* AlBN2 (P3m1), +2% biaxial strain in the (0001) plane, other dimensions held: GW (G0W0 from PBE) calculated smallest valence-to-conduction band gap at the same k-point 6.245 eV
* Co2Mo (Fd-3m, cubic), +1.5% strain applied along the [001] axis: LDA (remark: doubtful) volume per atom 11.4 Å³/atom
* B20 manganese silicide, -2.25% biaxial strain parallel to (001): GGA-PBEsol DOS within ~0.2 eV of E_F 0.753 states/eV per atom, spin polarisation in the vicinity of the Fermi level -23.17 %, max. atomic spin moment m_s 0.799 Bohr magnetons, ΔE vs. the undeformed cell 17.30 meV atom⁻¹, mean in-plane stress (negative in compression) -11.31 GPa; vs experiment: unstrained MnSi (B20, P213): ordered moment 0.4 μB (for Mn, approximate, low-temperature helical phase)
* Al3GaZn2O8 (R-3m, rhombohedral), with the lattice vectors of Zn2InAl3O8: HSE calculated smallest valence-to-conduction band gap at the same k-point 4.896 eV
* AgNiCo10 (P3m1, trigonal): PET-OMat-S (machine-learned potential) elastic modulus C44 57.84 GPa, polycrystalline Poisson's ratio ν (Hill average) 0.306, longitudinal acoustic velocity (polycrystalline average) 5.473 km s⁻¹, shear sound speed (polycrystalline) 2.892 km s⁻¹, Debye temperature (elastic) 426.9 K
* AgPtNb3W3 (Pmmm, orthorhombic), with the lattice vectors of W3Mo3PtAg: GGA-PBEsol DOS within ~0.2 eV of E_F 0.946 states/eV per atom
* h-BN (P63/mmc), +2.4% biaxial strain in the (0001) plane: HSE06@PBE calculated smallest valence-to-conduction band gap at the same k-point 4.642 eV; vs experiment: BN (hexagonal (h-BN), P63/mmc): smallest direct gap 6.45 eV (film, doped, 300 K, photocurrent excitation spectroscopy)
* HfSi3O8 (C2, monoclinic): GGA-PBEsol electron effective mass m* 0.61 m0
* NbTaLi2O6 (R3, rhombohedral), +1.6% strain applied along the [0001] axis: GGA-PBE calculated smallest valence-to-conduction band gap at the same k-point 3.536 eV
* Hf3P2Se2S (Amm2, orthorhombic), external pressure of 4.5 GPa: GGA-PBE volume per atom 19.5 Å³/atom
* WZn4O7 (F-43m, cubic): HSE06@PBE calculated smallest valence-to-conduction band gap at the same k-point 4.796 eV
* Bi5SbSe2Te7 (P3m1): rVV10 wavenumber of the lowest-lying optical phonon at the Brillouin zone centre (negative if imaginary) 15.35 cm^-1